| Formula | Symmetry | System | observed | Theory | Volume [Å³ per atom] |
|---|---|---|---|---|---|
| InNbO4 | Cmmm | - | InNbO4 (P2/c): volume = 11.96 Å³/atom (diffraction) | PET-OMat-S (machine-learned potential) | 13 |
| PbSnBr2I2 | Pm | +2.4% biaxial strain in the (001) plane | - | rev-vdW-DF2 | 39 |
| CuPt-type In0.5Al0.5P | - | +1.5% uniaxial strain along [11-20] | - | DFT (PBE) | 24 |
| ordered InTe0.5S0.5 | P4/mmm | - | - | DFT (PBEsol) | 26 |
| anatase-type ZrO2 | I41/amd | - | ZrO2 (P21/c): volume = 11.74 Å³/atom (diffraction) | PET-OMat-S+D3(BJ) (machine-learned potential) | 14 |
| HfPtS4 | P2/m | - | - | vdW-DF-C09 | 20 |
| ordered NiSi0.25Ge0.75 | Pm | - | - | DFT (PBE) | 14 |
| L12 Fe3Pt | Pm-3m | at 3 GPa | Fe3Pt (Pm-3m) at ambient pressure: volume = 12.97 Å³/atom (diffraction) | AM05 | 12 |